tetragonal O3PbTi was studied in r²SCAN0 (remark: doubtful: the step to a band edge, which was taken from another method's bands, may not hold here), where its theoretical smallest direct gap equals 4.606 eV.
Within SevenNet-l3i5 (machine-learned potential), monoclinic CdMgO3Zn in Cm, #8 (remark: without LO-TO splitting) is found to have a highest zone-center phonon frequency of 524 cm-1.
Within GGA-PBE, L10 NiPt ((001)-layered antiferromagnetic order) is found to have a largest spin moment on one atom of 0.001 μB. In the lab, Ni0.5Pt0.5 (alloy, Fm-3m) shows an ordered moment of 0.28 μB (for Ni, magnetic diffuse neutron scattering).
Within GGA-PBEsol, tetragonal MoN5NbTi3 in I4mm, #107 is found to have a theoretical band gap of 0.00 eV.
wolframite-type O4ScTa (-1% [100] uniaxial strain) was studied in PET-OMat-S (machine-learned potential), where its energy relative to the unstrained cell equals 0.583 meV/atom and its uniaxial stress, positive in tension equals -1.556 GPa.
Within PET-OMat-S (machine-learned potential), rhombohedral CHf2N3Zr2 in R-3m, #166 (+1.5% equibiaxial strain in (0001)) is found to have an energy relative to the unstrained cell of 7.371 meV/atom and a mean in-plane stress, positive in tension of 6.410 GPa.
Within LDA, hexagonal BaCO3 in P63/mmc, #194 is found to have a theoretical smallest direct gap of 4.041 eV.
monoclinic MgS2Se2Ti2 in C2/m, #12 was studied in GGA-PBEsol, where its formation energy equals -1.34 eV/atom.
cubic Ca in Im-3m, #229 was studied in GGA-PBE, where its density of states within about 0.2 eV of the Fermi level equals 1.551 states/eV per atom and its resistivity times mean free path, ρλ (mean over directions) equals 14.61 10⁻¹⁶ Ω m².
Sr2ZrHfO6 in Amm2 was studied in MACE-MPA-0+D3(BJ) (machine-learned potential), where its volume equals 14.3 Å³/atom.
tetragonal C2TaV in P4/mmm, #123 (at the lattice parameters of TaNbC2) was studied in optB88-vdW, where its elastic Debye temperature equals 602.4 K.
Within GGA-PBEsol, GeBiGaSe4 in I-4m2 (on the lattice of GeBiSbSe4) is found to have a density of states within about 0.2 eV of the Fermi level of 0.300 states/eV per atom.
MnFe3 in P2/m (+2.25% shear strain between [001] and [010]) was studied in GGA-PBEsol, where its density of states within about 0.2 eV of the Fermi level equals 1.086 states/eV per atom, its mean Fermi velocity equals 2.646 10⁵ m/s, its spin polarisation near the Fermi level equals 41.94 %, its largest spin moment on one atom equals 2.088 μB, its energy relative to the unstrained cell equals 2.475 meV/atom and its shear stress equals 3.220 GPa.
Within GW (G0W0@PBE), AlSb in F-43m (-1.5% uniaxial strain along [001]) is found to have a theoretical band gap of 1.55 eV. As measured, unstrained AlSb (F-43m) has a band gap of 1.6 eV (300 K).
Within GGA-PBEsol, rhombohedral AgF2H in R-3m, #166 is found to have a bulk modulus of 46 GPa.
Within MACE-MPA-0 (machine-learned potential), orthorhombic Co2CuFeNi4 in Pmm2, #25 (remark: without LO-TO splitting) is found to have a highest zone-center phonon frequency of 259 cm-1.